compound & space group & case & functional & remark & result & experiment \\
\hline
Al$_4$Ru$_5$W & No. 123 & - & DFT-LDA & - & N(E) within ~0.2 eV of E$_F$ 0.744 states/eV per atom & - \\
CrV$_7$ & No. 139 & +3% biaxial strain parallel to (001), zero out-of-plane strain & HSE & - & N(E) within ~0.2 eV of E$_F$ 1.230 states/eV per atom; strain-induced change in total energy 30.68 meV atom⁻¹; mean in-plane normal stress in the tension-positive convention 11.66 GPa & - \\
γ-TeO2 & P212121 & -3.6% uniaxial strain along [100] & GGA-PBEsol & - & cell volume per atom 14.7 Å^3/atom & unstrained TeO2 (P212121): volume = 15.23 Å³/atom (diffraction) \\
Sn$_3$S$_5$Se & No. 146 & - & vdW-DF2 & - & cell volume per atom 26.3 Å^3/atom & - \\
Zr$_3$HfO & No. 221 & - & BEEF-vdW & - & cell volume per atom 18.9 Å^3/atom & - \\
V2Fe & P-3m1 & - & GGA-PBEsol & without LO-TO splitting & highest phonon wavenumber at q = 0 (without LO–TO splitting) 316 1/cm & - \\
VLuN$_2$ & No. 194 & - & PET-MAD-S 1.6 (machine-learned potential) & - & minimum optical phonon frequency ω$_{min}$ at the Γ point (imaginary modes negative) 84.79 1/cm & - \\
Co$_2$C & No. 58 & -2.25% biaxial strain parallel to (001), zero out-of-plane strain & r²SCAN & without LO-TO splitting & highest phonon wavenumber at q = 0 (without LO–TO splitting) 746 1/cm & - \\